Computed values

Q: What does rev-vdW-DF2 give for Ba2SmInTe5 [Cmc21]?
A: The average volume per atom is 36.3 A^3/atom.
Measurements on it find a volume of 35.76 Å³/atom (153 K, diffraction).

Task: estimate the PBE0 result for MoSi2-type OsAl2.
Answer: average volume per atom 13.7 A^3/atom

Q: What does RPBE give for orthoferrite SmFeO3 [Pnma] (remark: 4f moments left out)?
A: The spin contribution to the Fe magnetic moment is 3.62 μ_B.
Experimentally, SmFeO3 (Pnma) has an ordered moment of 3.692 μB (single crystal, for Fe, single-crystal neutron diffraction at 300 K).

Q: What does revTPSS give for PrH2 [Fm-3m]?
A: The unit-cell parameter a is 5.532 angstrom.
Experiment gives PrH2 (Fm-3m) a = 5.518 Å (β (fluorite), 300 K).

Task: estimate the revPBE+D3 result for CePt [Cmcm].
Answer: spin contribution to the Ce magnetic moment 0.42 μ_B

Q: What does revPBE+D3 give for antifluorite Mg2Pb?
A: The ΔE_f is -0.01 eV atom⁻¹.
When it is measured, the formation enthalpy is -52.72 kJ/mol, or -0.1821 eV/atom.

Q: What does vdW-DF3-opt2 give for FeB-type LaSi?
A: The ΔE_f is -0.75 eV atom⁻¹.
In experiments on it, the formation enthalpy is -130 kJ/mol (298 K).

Q: What does revPBE give for FeTe2O5Br [P21/c] (remark: it relaxed far from the starting structure)?
A: The average volume per atom is 24.1 A^3/atom.
Experiment gives it a volume of 16.67 Å³/atom (291 K, diffraction).

Q: What does HSEsol give for AsSeI [P21/c]?
A: The calculated band gap E_g is 2.12 eV.

Q: What does MS2 give for thenardite-type Cd2SiO4?
A: The calculated band gap E_g is 1.77 eV.

Task: estimate the revPBE+D3 result for Y2Mo4O15 [P21/c] (remark: D3 may have made this false).
Answer: unit-cell parameter a 6.864 angstrom, b-axis lattice constant 9.615 angstrom, cell length c 10.510 angstrom and β 105.52 °
Experiment gives it a = 6.811, b = 9.583, c = 10.512 Å (monoclinic, single crystal, 293 K, single-crystal X-ray diffraction, on the paper's own axes).

Task: estimate the r²SCAN+U, with HSE06's ε∞ result for rutile MnF2 [P42/mnm] (remark: with the DFT code's ε∞).
Answer: ε(0) 7.2

Task: estimate the vdW-DF2 result for SnP2S6 [R3].
Answer: average volume per atom 25.4 A^3/atom

Task: estimate the r²SCAN+rVV10 result for eskolaite (Cr2O3) (remark: without LO-TO splitting).
Answer: ω_max(Γ) 680 cm^-1

Q: What does B3LYP give for spinel Na2WO4?
A: The ΔE_f is -2.37 eV atom⁻¹.
Measurements on it find a formation enthalpy of -1545 kJ/mol (reaction calorimetry).

Q: What does an optimally tuned hybrid with spin-orbit coupling give for orthorhombic CsPbBr3 [Pnma] (on the r2SCAN+rVV10 structure)?
A: The calculated minimum direct band gap is 2.37 eV.

Q: What does HSE06, corrected for spin-orbit coupling give for Ba5In4Te4S7 [Imm2]?
A: The calculated minimum direct band gap is 2.00 eV.
In experiments on Ba5In4Te4S7 (Imm2), the band gap is 2.13 eV (optical absorption edge).

Q: What does vdW-DF2 give for AuSe [C2/m]?
A: The unit-cell parameter a is 8.927 angstrom, the b-axis lattice constant is 3.854 angstrom, the cell length c is 6.784 angstrom and the β is 104.19 °.
Experiment gives it a = 8.363 Å (powder X-ray diffraction, on the paper's own axes).

Q: What does PBE+U give for Pb4FeSb6S14 [P21/c] (remark: it relaxed far from the starting structure)?
A: The ion-clamped dielectric constant is 11.5.

Q: What does PBE0 give for EuZnGeS4 [Fddd]?
A: The calculated band gap E_g is 1.93 eV.
Experiment gives EuZnGeS4 (orthorhombic, Fdd2) a band gap of 2.26 eV (single crystal).

Q: What does DFT-LDA give for layered LiVO2 [R-3m]?
A: The longitudinal velocity of sound is 7.94 km/s, the transverse sound velocity is 4.50 km/s and the Debye temperature is 746 K.

Task: estimate the revPBE result for Er [P63/mmc] (remark: 4f moments left out).
Answer: net spin moment 0.00 μB/atom
Measurements on Er (P63/mmc) find a saturation moment per atom of 9 μB.

Task: estimate the DFT (PBEsol) result for PtSe2 [P-3m1].
Answer: ΔE_f -0.41 eV atom⁻¹

Task: estimate the revTPSS result for cryolite-type K3YF6 [P21/c].
Answer: average volume per atom 19.3 A^3/atom

Q: What does DFT (PBE) give for ZnTa2O6 [P42/mnm]?
A: The unit-cell parameter a is 4.796 angstrom and the cell length c is 9.246 angstrom.

Q: What does r²SCAN0 give for Tl2Cd2(SO4)3 [P213]?
A: The unit-cell parameter a is 10.391 angstrom.
In experiments on it, a = 10.421 Å (295 K, diffraction).

Q: What does optB86b-vdW give for olivine-type Mg2GeSe4?
A: The ΔE_f is -0.86 eV atom⁻¹.

Task: estimate the r²SCANh result for ZnCo2O4 [Fd-3m] (remark: the highest of several).
Answer: zone-center LO phonon frequency 739 cm^-1

Task: estimate the HSE06 hybrid DFT result for wurtzite CdSe (lattice parameters and atomic positions from r2SCAN+rVV10).
Answer: calculated minimum direct band gap 1.58 eV
Measurements on it find a band gap of 1.7 eV (bulk).

Task: estimate the r²SCAN+D4 result for GdNi [Cmcm].
Answer: net spin moment 3.72 μB/atom
Experiment gives it a saturation moment per atom of 3.7 μB (bulk magnetization).

Q: What does r²SCAN0 give for Ca2ZnSi2O7 [P-421m]?
A: The average volume per atom is 12.5 A^3/atom.
As measured, it has a volume of 12.80 Å³/atom (diffraction).

Q: What does HISS give for AgBiP2Se6 [R-3] (on the r2SCAN+rVV10 structure)?
A: The calculated band gap E_g is 2.35 eV.
In experiments on it, the band gap is 1.44 eV (single crystal, optical transmission).